## paraelectric SbSI
r2SCAN0 results
theoretical widest gap near the Fermi level: 3.124 eV
theoretical gap between filled and empty levels: 3.124 eV
experiment: optical gap 1.95 eV (paraelectric, 300 K, optical absorption edge)

## trigonal InGa5Al2Se8 (P3m1)
PBE results
theoretical widest gap near the Fermi level: 0.885 eV
theoretical gap between filled and empty levels: 0.885 eV

## Ag3Cu5O4 (Cm)
HSE06 results
theoretical widest gap near the Fermi level: 1.424 eV
theoretical gap between filled and empty levels: 1.424 eV

## trigonal Al4Se3S (P3m1), Fe substituting for Al (site 2 of 4), 1 in every 16 substituted
vdW-DF-cx results
theoretical widest gap near the Fermi level: 0.288 eV
theoretical gap between filled and empty levels: 0.000 eV

## cubic SrTiO3 (Pm-3m), Ga substituting for Ti, 1 in every 7 substituted
PBEsol results
theoretical widest gap near the Fermi level: 2.240 eV
theoretical gap between filled and empty levels: 0.000 eV
experiment: undoped SrTiO3 (Pm-3m): band gap 3.2 eV (298 K)

## tetragonal perovskite PbTiO3, Sb substituting for Ti, +2% biaxial strain in the (001) plane, 1/8 doping
PBE+rVV10L results
theoretical widest gap near the Fermi level: 2.012 eV
theoretical gap between filled and empty levels: 0.000 eV

## trigonal LaYO3 (P3m1)
PBE0@PBE results
theoretical widest gap near the Fermi level: 6.585 eV
theoretical gap between filled and empty levels: 6.585 eV

## rhombohedral Sc2LaAlO6 (R3)
WC results
theoretical widest gap near the Fermi level: 4.109 eV
theoretical gap between filled and empty levels: 4.109 eV

## trigonal Mg4GeSiO8 (P3m1), neutral O self-interstitial, supercell of 28 atoms
HSE06@PBE results
theoretical widest gap near the Fermi level: 4.934 eV
theoretical gap between filled and empty levels: 4.934 eV

## trigonal MgZn3O4 (P3m1), neutral Zn vacancy (site 3 of 3), supercell of 32 atoms
PBEsol results
remark: doubtful: the moment doesn't fit the electron count, so bands are partly filled on this k-mesh
theoretical widest gap near the Fermi level: 1.268 eV
theoretical gap between filled and empty levels: 0.000 eV
experiment: MgZn3O4 (alloy, P63mc): band gap 3.83 eV (film, optical absorption)

## monoclinic Y2ScInN4 (P2/m)
SCAN results
theoretical widest gap near the Fermi level: 1.202 eV
theoretical gap between filled and empty levels: 1.202 eV

## Ca2NBr (R-3m), neutral Br interstitial, under +2.25% of biaxial strain in the (0001) plane (on the ordered crystal's own axes), 28-atom cell
PBE+D4 results
theoretical widest gap near the Fermi level: 1.307 eV
theoretical gap between filled and empty levels: 1.194 eV

## tetragonal Cu2GaAlSe4 (I-4)
LDA results
theoretical widest gap near the Fermi level: 0.562 eV
theoretical gap between filled and empty levels: 0.562 eV
experiment: CuAl0.5Ga0.5Se2 (alloy): band gap 2.21 eV (single crystal, 10 K, from A exciton series, wavelength-modulated reflectivity)

## HfTi3O8 (P2/m)
revPBE results
theoretical widest gap near the Fermi level: 2.081 eV
theoretical gap between filled and empty levels: 2.081 eV

## tetragonal Sr2HfZrO6 (I4/m)
r2SCAN+D3(BJ) results
theoretical widest gap near the Fermi level: 4.468 eV
theoretical gap between filled and empty levels: 4.468 eV

## K2CaC2O6 (R-3m), Sr substituting for K, 1 in 8
HSE06 results
theoretical widest gap near the Fermi level: 4.775 eV
theoretical gap between filled and empty levels: 0.674 eV
net spin moment of the cell: 1 μB
largest spin moment on one atom: 0.052 μB

## 2H-ZnS, neutral S vacancy, -0.5% biaxial strain in the (0001) plane, 36-atom supercell
HSE03 results
theoretical widest gap near the Fermi level: 3.055 eV
theoretical gap between filled and empty levels: 3.055 eV
experiment: undoped ZnS (2H, P63mc): band gap 3.91 eV (2 K, gap at Gamma)

## Hf2Zr3S10, As substituting for S (site 1 of 5) in a sheet, 10% As-doped
r2SCAN results
theoretical widest gap near the Fermi level: 0.293 eV
theoretical gap between filled and empty levels: 0.000 eV

## calcite-type FeBO3 (R-3c), neutral B-on-Fe antisite, 40-atom cell
HSE06 results
theoretical widest gap near the Fermi level: 3.611 eV
theoretical gap between filled and empty levels: 3.611 eV
net spin moment of the cell: 5 μB
largest spin moment on one atom: 4.076 μB

## monoclinic Ga2AlAs3 (Cm)
PBEsol results
theoretical widest gap near the Fermi level: 0.704 eV
theoretical gap between filled and empty levels: 0.704 eV

## HfZrTi2O8 (P2), neutral Hf-on-Ti antisite (site 1 of 2), 24-atom cell
revTPSS results
theoretical widest gap near the Fermi level: 3.246 eV
theoretical gap between filled and empty levels: 3.246 eV

## sinoite (Si2N2O)
HSE06 results
theoretical widest gap near the Fermi level: 6.449 eV
theoretical gap between filled and empty levels: 6.449 eV

## monoclinic GeSiO4 (Pc), neutral O vacancy (site 4 of 4), supercell of 24 atoms
HSE06@PBE results
theoretical widest gap near the Fermi level: 6.139 eV
theoretical gap between filled and empty levels: 6.139 eV

## trigonal MgZnSe2 (P3m1)
PBE results
theoretical widest gap near the Fermi level: 1.699 eV
theoretical gap between filled and empty levels: 1.699 eV